First-principles data

We ran PBEsol on a Ca_Sc center (site 1 of 2) in LuSc₃N₄ (No. 166) (1 of 12 replaced) and found that its substitution energy is 3.4 eV.

We ran PBE on In₃Te₄ (No. 227) and found that its density of electronic states g(E) within roughly 0.4 eV on either side of the Fermi level is 0.328 states/eV per atom.

We ran r2SCAN+D3(BJ) on a sheet of MgSn3O4 (Pmm2) (1 layer) and found that its calculated bandgap is 3.0 eV.

We ran PBE on ordered GaP₀.₈As₀.₂(112̄0) surface (No. 160) (7.9 Å thick layer) and found that its calculated bandgap is 1.2 eV. Experimentally, bulk GaP0.8As0.2 (alloy, F-43m) has a band gap of 2.2 eV (300 K).

We ran r2SCAN+rVV10 on C (No. 166) and found that its volume is 9 Å3/atom. Experimentally, C (Fd-3m) has a volume of 5.67 Å³/atom (diffraction).

When a nanosheet of ordered Sn₀.₅Ge₀.₅Se₀.₇₅Te₀.₂₅ (No. 6) (2-layer stack) is calculated with optB88-vdW, the calculated bandgap is 0.5 eV.

When an As_Ge center (site 4 of 5) in Ge₅Sn₇ (No. 25) (10% As substitution) is calculated with PBEsol, the density of electronic states g(E) within roughly 0.4 eV on either side of the Fermi level is 0.140 states/eV per atom.

When a V_O× center (site 1 of 2) in GaAlO₃ (No. 155) (40-atom supercell, referenced to the pure elements) is calculated with PBE, the formation enthalpy is 6.0 eV.

When GeSi₄C(112̄0) surface (No. 156) (7.2 Å thick layer) is calculated with LDA (remark: doubtful: it includes the strain energy of another functional's geometry), the surface energy is 1.1 J/m2.

We ran PBEsol on a V_Ge× center in β-GeTe (32 atoms per supercell) (remark: doubtful) and found that its density of electronic states g(E) within roughly 0.4 eV on either side of the Fermi level is 0.290 states/eV per atom.

We ran vdW-DF-cx on the (100) facet of TiO₂(B) (11.6 Å thick layer) (remark: doubtful: it includes the strain energy of another functional's geometry) and found that its surface energy is 1.7 J/m2. Experimentally, TiO2 (rutile, P42/mnm) has a mean surface energy of 2.2 J/m² (calorimetry).

We ran PET-OMat-S (machine-learned potential) on HfWO4 (P21/c) (remark: without LO-TO splitting) and found that its highest-frequency Γ mode without LO–TO splitting is 755 1/cm.

We ran rev-vdW-DF2 on a (001)-oriented film of SiO₂ (approximately 9 Å thick, with Te on the outermost O sites) and found that its CBM depth below vacuum is 4.3 eV.

We ran PBEsol on a (010)-oriented film of Ga₃Sn (ca. 8 Å thick, in the ordered crystal's own setting, outermost Sn sites occupied by Pb) and found that its density of electronic states g(E) within roughly 0.2 eV on either side of the Fermi level is 0.260 states/eV per atom.

When Zr₂GaBi(010) surface (No. 38) (5.9 Å thick layer) is calculated with PBEsol, the density of electronic states g(E) within roughly 0.2 eV on either side of the Fermi level is 1.103 states/eV per atom.

We ran r2SCAN on a V_Se× center in ordered SnSe₀.₅Te₀.₅ (No. 166) (28-atom supercell, referenced to the pure elements) (remark: doubtful: it includes the strain energy of another functional's geometry) and found that its formation enthalpy is 1.9 eV.

When a V_N× center (site 1 of 2) in Hf₂NbN₃ (No. 71) (30 atoms per supercell) is calculated with PBEsol, the density of electronic states g(E) within roughly 0.4 eV on either side of the Fermi level is 0.331 states/eV per atom.

When rock salt CdO is calculated with PBEsol, the ΔEf is -1.1 eV/atom. As measured, CdO (Fm-3m) has a formation enthalpy of -61 kcal/mol (NaCl structure).

When ZnO (No. 216) is calculated with PBE, the length of lattice vector a is 4.618 Å. Experiment gives it a = 4.47 Å (zinc-blende).

When a neutral O vacancy (next to 4 Mg) in MgZnO2 (P3m1) (32-atom cell) is calculated with PBE, the average displacement of first-nearest-neighbor atoms away from the defect site is 0.014 Å and the maximum displacement of a host atom from its unrelaxed position is 0.021 Å.

We ran SevenNet-l3i5 (machine-learned potential) on ordered CdIn₀.₅Ga₁.₅O₄ (No. 166) and found that its ΔEf is -1.6 eV/atom.

When SrIn₂As₂(112̄0) surface (No. 194) (6.5 Å thick layer) is calculated with PBE, the ⟨dNN⟩ is 2.734 Å, the slab thickness d between the centres of the outermost atoms is 4.509 Å and the smallest interatomic separation is 2.583 Å.

When Ba substituting for La in tetragonal LaC2 (I4/mmm) (1 in 8) is calculated with MACE-MPA-0 (machine-learned potential), the substitution energy is 1.4 eV.

We ran PBE on zeta-Fe₂N and found that its density of electronic states g(E) within roughly 0.4 eV on either side of the Fermi level is 1.019 states/eV per atom, its spin polarization around the Fermi energy is -50.87 % and its largest atomic spin magnetic moment is 1.530 μ_B. Experiment gives it an ordered moment of 0.06 μB (for Fe, average moment per Fe).

We ran LDA on Cu₂GeSe₃(010) surface (No. 9) (17.9 Å thick layer) and found that its E_vac − E_VBM is 5.0 eV.

When a P_C center in Hf₃CN₂ (No. 164) (1 of 4 replaced) is calculated with LDA, the density of electronic states g(E) within roughly 0.4 eV on either side of the Fermi level is 0.274 states/eV per atom.

We ran PBEsol on PdTe₂(101̄0) surface (No. 164) (10.6 Å thick layer) and found that its E_vac − EF is 4.8 eV.

When a (0001)-oriented film of Mg₃Au (approximately 8 Å thick, with Ag on the outermost Mg sites) is calculated with PBEsol, the ⟨dNN⟩ is 2.669 Å, the thickness between the outermost atoms is 6.662 Å and the distance from a substituted site to the nearest host atom in the film is 2.616 Å.

When Cd₂HgCl₆ (No. 12) is calculated with PET-OMat-S+D3(BJ) (machine-learned potential), the ΔEf is -1.2 eV/atom.

We ran PBEsol on rock salt CaTe(110) surface (No. 225) (6.7 Å thick layer) and found that its E_vac − E_VBM is 3.9 eV.

When a nanosheet of YLuCl₆ (No. 5) (4-layer stack) is calculated with LDA, the E_vac − E_VBM is 8.3 eV.

When ordered Ga₀.₅Al₀.₅N(110) surface (No. 123) (10.3 Å thick layer) is calculated with PBE0@PBE, the calculated min. direct gap is 3.289 eV.